Crystal & Symmetry & System & Functional & Remark & Result & observed \\
\hline
TaLi$_{7}$O$_{6}$ & R3 & -1.5% uniaxial deformation along [1$\bar{1}$00] & DFT (PBEsol) & - & lattice parameter c 14.61 Å; mass density 4.233 g/cm³; average distance from each atom to its closest neighbor 1.909 Å; minimum first-shell distance around Ta 1.982 Å; longest Ta–neighbour distance in the first coordination sphere 2.032 Å; mean lateral strain ε$_{lat}$ 0.419 % & - \\
delta-MgB$_{2}$H$_{8}$ & - & (100) in-plane biaxial strain of -1% & DFT (r2SCAN) & - & lattice parameter c 5.526 Å; mass density 0.973 g/cm³; average distance from each atom to its closest neighbor 1.287 Å; minimum first-shell distance around B 1.205 Å; longest B–neighbour distance in the first coordination sphere 1.220 Å; (100) out-of-plane strain 1.177 % & unstrained MgB2H8 (δ, P42nm): a = 5.436, c = 6.147 Å, density = 0.987 g/cm³ \\
Sn$_{2}$Pd$_{2}$Eu & P4/nmm & (100) in-plane biaxial strain of -1.5% & DFT (PBEsol) & - & lattice parameter c 10.53 Å; mass density 9.218 g/cm³; average distance from each atom to its closest neighbor 2.754 Å; minimum first-shell distance around Eu 3.379 Å; longest Eu–neighbour distance in the first coordination sphere 3.563 Å; (100) out-of-plane strain 1.656 % & unstrained Sn2Pd2Eu (P4/nmm): a = 4.624, c = 10.458 Å (single crystal, single-crystal X-ray diffraction) \\
ZnPbS$_{2}$ & P3m1 & - & DFT (r2SCAN) & doubtful & lattice parameter c 7.964 Å & - \\
Nb$_{3}$W & P4/mmm & (100) in-plane biaxial strain of -0.8% & DFT (PBEsol) & - & lattice parameter c 3.211 Å; mass density 11.39 g/cm³; average distance from each atom to its closest neighbor 2.780 Å; minimum first-shell distance around W 2.780 Å; longest W–neighbour distance in the first coordination sphere 2.817 Å; (100) out-of-plane strain 1.167 % & - \\
Al$_{5}$Rh$_{2}$Ru$_{3}$ & P4/mmm & (100) in-plane biaxial strain of -2% & DFT (PBEsol) & - & lattice parameter c 14.58 Å; mass density 8.315 g/cm³; average distance from each atom to its closest neighbor 2.548 Å; minimum first-shell distance around Rh 2.575 Å; longest Rh–neighbour distance in the first coordination sphere 2.576 Å; (100) out-of-plane strain 1.862 % & - \\
FeMo$_{2}$B$_{2}$ & P4/mbm & +1% uniaxial deformation along [100] & DFT (PBEsol) & - & lattice parameter c 3.129 Å; mass density 8.722 g/cm³; average distance from each atom to its closest neighbor 2.114 Å; minimum first-shell distance around Mo 2.303 Å; longest Mo–neighbour distance in the first coordination sphere 2.318 Å; mean lateral strain ε$_{lat}$ -0.302 % & unstrained FeMo2B2 (P4/mbm): a = 5.782, c = 3.148 Å (powder), density = 8.441 g/cm³ \\
TaBiSr$_{2}$O$_{6}$ & Amm2 & P = 1.5 GPa & DFT (PBEsol) & doubtful & lattice parameter c 6.399 Å; longest Bi–neighbour distance in the first coordination sphere 2.331 Å & - \\
Fe2Co3Ag3 & P4mm & -1.2% uniaxial strain along [100] & DFT (PBE) & - & lattice parameter c 7.359 Å; mass density 9.156 g/cm³; average distance from each atom to its closest neighbor 2.531 Å; minimum first-shell distance around Co 2.403 Å; longest Co–neighbour distance in the first coordination sphere 2.746 Å; mean lateral strain ε$_{lat}$ 0.498 % & - \\
Al$_{2}$Ti$_{5}$C$_{3}$ & R$\bar{3}$m & (10$\bar{1}$0) in-plane biaxial strain of -0.5% & DFT (PBEsol) & - & lattice parameter c 47.97 Å; mass density 4.270 g/cm³; average distance from each atom to its closest neighbor 2.235 Å; minimum first-shell distance around C 2.053 Å; longest C–neighbour distance in the first coordination sphere 2.176 Å; (10$\bar{1}$0) out-of-plane strain 0.218 % & unstrained Al2Ti5C3 (R-3m): a = 3.064, c = 48.23 Å (powder, X-ray diffraction) \\
HfS$_{2}$ & P6$_{3}$mc & - & PBE+D3(BJ) & doubtful & lattice parameter c 11.65 Å & - \\
AlNi$_{2}$Sb & P4mm & (100) in-plane biaxial strain of -1.5% & DFT (PBE) & - & lattice parameter c 5.040 Å; mass density 7.404 g/cm³; average distance from each atom to its closest neighbor 2.439 Å; minimum first-shell distance around Al 2.380 Å; longest Al–neighbour distance in the first coordination sphere 2.980 Å; (100) out-of-plane strain 2.466 % & - \\
Ru$_{11}$Mo & R32 & -1% uniaxial deformation along [1$\bar{1}$00] & DFT (PBE) & - & lattice parameter c 25.91 Å; mass density 12.08 g/cm³; average distance from each atom to its closest neighbor 2.651 Å; minimum first-shell distance around Ru 2.641 Å; longest Ru–neighbour distance in the first coordination sphere 2.734 Å; mean lateral strain ε$_{lat}$ 0.237 % & - \\
SbFeO$_{3}$ & R3m & +4.5% uniaxial deformation along [1$\bar{1}$00] & DFT (LDA) & - & lattice parameter c 6.666 Å; mass density 6.585 g/cm³; average distance from each atom to its closest neighbor 1.933 Å; minimum first-shell distance around O 1.881 Å; longest O–neighbour distance in the first coordination sphere 2.091 Å; mean lateral strain ε$_{lat}$ -1.386 % & - \\
Cr$_{3}$TiO$_{6}$ & R3 & -2% uniaxial deformation along [1$\bar{1}$00] & DFT (PBEsol) & - & lattice parameter c 13.93 Å; mass density 5.263 g/cm³; average distance from each atom to its closest neighbor 1.940 Å; minimum first-shell distance around Cr 1.934 Å; longest Cr–neighbour distance in the first coordination sphere 2.019 Å; mean lateral strain ε$_{lat}$ 0.695 % & - \\
ScKO$_{2}$ & R$\bar{3}$m & +1.5% uniaxial deformation along [1$\bar{1}$00] & DFT (PBEsol) & - & lattice parameter c 18.16 Å; mass density 3.537 g/cm³; average distance from each atom to its closest neighbor 2.281 Å; minimum first-shell distance around O 2.144 Å; longest O–neighbour distance in the first coordination sphere 2.166 Å; mean lateral strain ε$_{lat}$ -0.301 % & unstrained ScKO2 (α-NaFeO2 type, R-3m): a = 3.22, c = 18.3 Å (powder), density = 3.46 g/cm³ (powder) \\
Rh$_{3}$Si$_{2}$ & P$\bar{3}$m1 & (10$\bar{1}$0) in-plane biaxial strain of +3% & DFT (PBEsol) & - & lattice parameter c 5.223 Å; mass density 8.489 g/cm³; average distance from each atom to its closest neighbor 2.361 Å; minimum first-shell distance around Rh 2.337 Å; longest Rh–neighbour distance in the first coordination sphere 2.921 Å; (10$\bar{1}$0) out-of-plane strain -2.641 % & - \\
Ga3AlAsSb3 & P3m1 & -2% biaxial strain in the (10-10) plane & DFT (PBE) & - & lattice parameter c 13.91 Å; mass density 5.063 g/cm³; average distance from each atom to its closest neighbor 2.588 Å; minimum first-shell distance around Sb 2.636 Å; longest Sb–neighbour distance in the first coordination sphere 2.666 Å; (10$\bar{1}$0) out-of-plane strain 1.244 % & - \\
Zn$_{5}$MgO$_{6}$ & P$\bar{4}$m2 & -0.75% uniaxial deformation along [100] & DFT (PBE) & - & lattice parameter c 13.89 Å; mass density 5.032 g/cm³; average distance from each atom to its closest neighbor 1.997 Å; minimum first-shell distance around Zn 2.000 Å; longest Zn–neighbour distance in the first coordination sphere 2.005 Å; mean lateral strain ε$_{lat}$ 0.260 % & - \\
Au2ClBr & Amm2 & - & DFT (PBEsol) & doubtful & lattice parameter c 11.65 Å & - \\
rutile FeF$_{2}$ & P4$_{2}$/mnm & +2% uniaxial deformation along [100] & DFT (PBE) & - & lattice parameter c 3.333 Å; mass density 4.154 g/cm³; average distance from each atom to its closest neighbor 2.001 Å; minimum first-shell distance around F 2.001 Å; longest F–neighbour distance in the first coordination sphere 2.147 Å; mean lateral strain ε$_{lat}$ -0.817 % & unstrained FeF2 (P42/mnm): a = 4.696, c = 3.308 Å (experiment column); unstrained FeF2 (rutile, P42/mnm): density = 4.28 g/cm³ \\
Sn$_{2}$Si$_{4}$C$_{5}$Ge & P3m1 & (10$\bar{1}$0) in-plane biaxial strain of +1.2% & DFT (r2SCAN) & - & lattice parameter c 17.11 Å; mass density 4.772 g/cm³; average distance from each atom to its closest neighbor 1.989 Å; minimum first-shell distance around C 1.871 Å; longest C–neighbour distance in the first coordination sphere 2.238 Å; (10$\bar{1}$0) out-of-plane strain -0.567 % & - \\
PbSiAs$_{2}$ & R3m & - & DFT (PBEsol) & doubtful & lattice parameter c 18.86 Å & - \\
TaTiC$_{2}$ & P4/mmm & -1% uniaxial deformation along [100] & DFT (PBEsol) & - & lattice parameter c 4.377 Å; mass density 10.07 g/cm³; average distance from each atom to its closest neighbor 2.183 Å; minimum first-shell distance around Ta 2.183 Å; longest Ta–neighbour distance in the first coordination sphere 2.188 Å; mean lateral strain ε$_{lat}$ 0.220 % & - \\
Cu$_{2}$FI & P3m1 & - & DFT (PBEsol) & doubtful & lattice parameter c 5.313 Å & - \\
tetragonal TiNbCuRuAl$_4$ & P$\bar{4}$m2, tetragonal & -1.5% uniaxial strain parallel to [100] & DFT (PBE) & - & lattice parameter c 16.23 Å; mass density 5.651 g/cm³; average distance from each atom to its closest neighbor 2.719 Å; minimum first-shell distance around Nb 2.737 Å; longest Nb–neighbour distance in the first coordination sphere 2.882 Å; mean lateral strain ε$_{lat}$ 0.603 % & - \\
ordered AlP$_{0.4}$As$_{0.6}$ & I$\bar{4}$m2 & -2% uniaxial deformation along [100] & DFT (PBEsol) & - & lattice parameter c 28.23 Å; mass density 3.229 g/cm³; average distance from each atom to its closest neighbor 2.401 Å; minimum first-shell distance around P 2.374 Å; longest P–neighbour distance in the first coordination sphere 2.388 Å; mean lateral strain ε$_{lat}$ 0.515 % & - \\
ordered Mg$_{0.2}$Hg$_{0.8}$S & I$\bar{4}$ & +3% uniaxial deformation along [110] & DFT (r2SCAN) & - & lattice parameter c 5.766 Å; mass density 6.427 g/cm³; average distance from each atom to its closest neighbor 2.512 Å; minimum first-shell distance around S 2.451 Å; longest S–neighbour distance in the first coordination sphere 2.583 Å; mean lateral strain ε$_{lat}$ -1.203 % & - \\
ordered Sn$_{0.2}$Si$_{0.8}$ & R$\bar{3}$m & (10$\bar{1}$0) in-plane biaxial strain of -1.2% & DFT (PBE) & - & lattice parameter c 48.99 Å; mass density 3.361 g/cm³; average distance from each atom to its closest neighbor 2.393 Å; minimum first-shell distance around Sn 2.521 Å; longest Sn–neighbour distance in the first coordination sphere 2.596 Å; (10$\bar{1}$0) out-of-plane strain 0.654 % & - \\
Au$_{3}$CsO$_{2}$ & P$\bar{3}$m1 & - & DFT (PBE) & doubtful & lattice parameter c 5.254 Å & - \\
GaCuS$_{2}$ & P3m1 & (10$\bar{1}$0) in-plane biaxial strain of +2% & DFT (PBE) & - & lattice parameter c 6.353 Å; mass density 4.112 g/cm³; average distance from each atom to its closest neighbor 2.296 Å; minimum first-shell distance around S 2.246 Å; longest S–neighbour distance in the first coordination sphere 2.449 Å; (10$\bar{1}$0) out-of-plane strain -1.614 % & unstrained GaCuS2 (gallite, I-42d): density = 4.4 g/cm³ (calculated from crystal cell) \\
CuW & P4/nmm & (100) in-plane biaxial strain of -1.6% & DFT (PBEsol) & - & lattice parameter c 5.407 Å; mass density 15.00 g/cm³; average distance from each atom to its closest neighbor 2.553 Å; minimum first-shell distance around W 2.593 Å; longest W–neighbour distance in the first coordination sphere 3.241 Å; (100) out-of-plane strain 2.017 % & - \\